Within DFT (PBE), Cr3B2Ge in P63/mmc, hexagonal is found to have a formation energy of -0.07 eV per atom.

tetrataenite (NiFe) (+1% biaxial strain in the (110) plane) was studied in DFT (PBE), where its magnetic moment equals 1.57 μB per atom. When unstrained Fe0.5Ni0.5 (alloy, Fm-3m) is measured, the saturation moment per atom is 1.69 μB (experimental value quoted from Swartzendruber et al.).

Within r2SCAN+D3(BJ), Al4P3As in Cm is found to have a longitudinal speed of sound in a polycrystal of 7.533 km/s, a transverse speed of sound in a polycrystal of 4.271 km/s and an elastic Debye temperature of 513.7 K.

Within SevenNet-0+D3(BJ) (machine-learned potential), reidite-type HfSiO4 (remark: without LO-TO splitting) is found to have a highest zone-center phonon of 851 cm⁻¹. In experiments on HfSiO4 (I41/amd), the highest zone-centre phonon is 1018 cm⁻¹ (Raman spectroscopy).

Within PBE+D3(BJ), In3GaSe4 in Pm, monoclinic is found to have a shortest distance from Se to its first shell of neighbours of 2.486 Å and a longest distance from Se to its first shell of neighbours of 2.682 Å.

Within DFT (PBE), rock salt ZrN in Fm-3m, cubic is found to have a density of states at the Fermi level of 0.329 states/eV per atom and a mean Fermi velocity of 10.37 10⁵ m/s.

Within MACE-MPA-0 (machine-learned potential), In6AlP7 in I-4m2 is found to have a bulk modulus of 72 GPa.

Within DFT (PBEsol), TiNbAl6 in C2/m, monoclinic is found to have a formation energy of -0.42 eV per atom.

Ga3AlO6 in R3, rhombohedral (+3% biaxial strain in the (0001) plane) was studied in DFT (LDA), where its hole mass (harmonic mean over directions) equals 1.653 m_e.

Within GLLB-SC, Ge3TiO8 in Immm, orthorhombic (on the lattice of Ge3SiO8) is found to have a hole mass (harmonic mean over directions) of 1.492 m_e.

Within PET-MAD-S 1.6 (machine-learned potential), In3Ga5P8 in P3m1, trigonal is found to have a volume of 22.3 Å³ per atom.

HfZrCr3N5 in Imm2, orthorhombic was studied in PET-OMat-S (machine-learned potential), where its lowest optical phonon at the zone centre (negative if imaginary) equals -91.94 cm⁻¹.

Within DFT (PBE), LiBS2 in R3m (at 8 GPa) is found to have an electron effective mass of 0.44 electron masses.

ZrGe2N4 in R3m, rhombohedral (+3% uniaxial strain along [0001], other dimensions held) was studied in DFT (PBEsol) (remark: doubtful), where its hole mass (harmonic mean over directions) equals 0.328 m_e and its energy relative to the unstrained cell equals 6.822 meV/atom.

Within DFT (LDA), Na2PdC2 in P-3m1, trigonal (remark: doubtful) is found to have a static dielectric constant of 12.2.

Within DFT (PBEsol), YSc4InN6 in C2/m is found to have a calculated band gap of 0.71 eV.

Within SevenNet-l3i5 (machine-learned potential), SnCdZnO3 in P3m1, trigonal is found to have a formation energy of -1.07 eV per atom.

LaScB2S6 in R-3, rhombohedral was studied in DFT (r2SCAN), where its hole mass (harmonic mean over directions) equals 0.721 m_e.

CaGa2S4 in Cccm, orthorhombic (+1.5% uniaxial strain along [100]) was studied in PET-OMAD-S (machine-learned potential), where its energy relative to the unstrained cell equals 1.617 meV/atom and its uniaxial stress, positive in tension equals 1.633 GPa.

Within rVV10, Ta2Mo2SeTe7 in Pm is found to have a calculated band gap of 0.00 eV.

Within LDA+U, Fe2OF3 in Cmcm, orthorhombic (+0.5% biaxial strain in the (001) plane) (remark: not the ground state) is found to have a magnetic moment of 1.50 μB per atom.

ScSi2TaO8 in I-4m2, tetragonal (-0.75% biaxial strain in the (110) plane) was studied in rSCAN, where its electron effective mass equals 1.73 electron masses.

Ta2O5 in Pmmn, orthorhombic (-2.25% biaxial strain in the (100) plane, other dimensions held) was studied in rev-vdW-DF2, where its electron effective mass equals 0.40 electron masses.

Within DFT (PBEsol), hcp Cu is found to have a density of states within about 0.2 eV of the Fermi level of 0.325 states/eV per atom and a mean Fermi velocity of 9.611 10⁵ m/s.

Within MACE-MPA-0 (machine-learned potential), VOs2Al in Fm-3m, cubic is found to have a lowest optical phonon at the zone centre (negative if imaginary) of 158.8 cm⁻¹.

Within AM05, Li2TaNbO6 in R-3, rhombohedral is found to have a calculated smallest direct gap of 2.980 eV.

Pb2HfTiO6 in P4/mmm, tetragonal was studied in DFT (PBE), where its hole mass (harmonic mean over directions) equals 0.434 m_e.

Within LAK, MnSeTe in P21/c, monoclinic (+2.4% uniaxial strain along [001]) is found to have a calculated band gap of 0.00 eV.

Within MACE-MPA-0 (machine-learned potential), Sn2ZnS3 in P3m1, trigonal is found to have a volume of 30.3 Å³ per atom.

ZrNbN2 in P-6, hexagonal was studied in DFT (PBEsol), where its density equals 7.381 g/cm³, its mean distance to the nearest neighbour equals 2.155 Å, its lattice constant a equals 5.285 Å, its lattice constant c equals 5.918 Å and its mean distance from the Nb site to its 6 nearest neighbours equals 2.172 Å.

BiAl3O6 in R3, rhombohedral was studied in DFT (r2SCAN), where its lowest optical phonon at the zone centre (negative if imaginary) equals 132.3 cm⁻¹.

Fe4Zn13Si4 in F-43m, cubic was studied in DFT (PBE), where its magnetic moment equals 0.00 μB per atom.